Calculated properties

MoNb₂TaC₃ (space group R3m, no. 160) by BLYP -> density of states within about 0.2 eV of the Fermi level 0.231 states/eV per atom
ordered Hf₀.₅Ti₀.₅N (space group C2/m, no. 12), ordered variant in R3̄m by SevenNet-0 (machine-learned potential) -> volume 10.7 Å³ per atom
zinc-blende beryllium oxide by LDA -> volume 6.8 Å³ per atom [experimental value: BeO (P63mc): volume = 6.90 Å³/atom (diffraction)]
W2Mo2Se3Te5 (space group P3m1) by rev-vdW-DF2 -> lattice constant a 3.444 Å, lattice constant c 27.46 Å, density 8.444 g/cm³, mean distance to the nearest neighbour 2.658 Å
ordered InP₀.₆As₀.₄ (space group R3m, no. 160), (0001) plane strained biaxially by -2.4% by PBEsol -> energy relative to the unstrained cell 12.83 meV/atom, mean in-plane stress, positive in tension -3.312 GPa
MoSeTe (space group R3m, no. 160), (0001) plane strained biaxially by +1.2% by PBE+D3(BJ) -> lowest optical phonon at the zone centre (negative if imaginary) 138.2 cm⁻¹
LaZn₂SbO₆ (space group R3̄, no. 148) by PBE -> energy of formation -1.91 eV per atom
CuInSe₂ (copper indium diselenide) (space group R3m, no. 160), (101̄0) plane strained biaxially by -2.25% by MACE-MPA-0 (machine-learned potential) -> energy relative to the unstrained cell 6.282 meV/atom, mean in-plane stress, positive in tension -1.808 GPa
AgCu₂F₃ (space group P3̄m1, no. 164) by PBEsol -> volume 11.9 Å³ per atom
Cu₂BaSe₂ (space group I4/mmm, no. 139) by WC -> elastic constant C33 105.1 GPa, elastic constant C44 14.74 GPa, Poisson's ratio (Hill average) 0.343, longitudinal speed of sound in a polycrystal 3.763 km/s, transverse speed of sound in a polycrystal 1.840 km/s, elastic Debye temperature 222.4 K
SnV₃S₈, 2D sheet by PBEsol -> mean distance to the nearest neighbour 2.383 Å, height between the outermost atoms 2.894 Å, lattice constant a 6.706 Å, mean distance from the V site to its 6 nearest neighbours 2.372 Å
ZrTi₂CN₂ (space group P3m1, no. 156) by PBEsol -> density of states within about 0.2 eV of the Fermi level 0.371 states/eV per atom
TiBaTe₃ (space group P6₃/mmc, no. 194) by SevenNet-l3i5 (machine-learned potential) -> shear modulus (Hill average) 7.85 GPa, Young's modulus (Hill average) 22.04 GPa, elastic constant C11 56.38 GPa, elastic constant C12 38.64 GPa, elastic constant C13 26.56 GPa, elastic constant C33 51.98 GPa
Bi₂SnSr (space group I4/mmm, no. 139) by BLYP (remark: doubtful: it relaxed to a cell whose proportions differ from the given one's by over 8%; without LO-TO splitting) -> top optical phonon 105 cm⁻¹
K6TaNbSe16 (space group C2) by MACE-MPA-0 (machine-learned potential) -> shear modulus (Hill average) 6.17 GPa, Young's modulus (Hill average) 16.26 GPa, Poisson's ratio (Hill average) 0.317, longitudinal speed of sound in a polycrystal 2.435 km/s, transverse speed of sound in a polycrystal 1.261 km/s, elastic Debye temperature 133.0 K
Zr₂PbBaO₆ (space group P4/mmm, no. 123) by r2SCAN (remark: doubtful: it includes the strain energy of another functional's geometry) -> energy of formation -3.16 eV per atom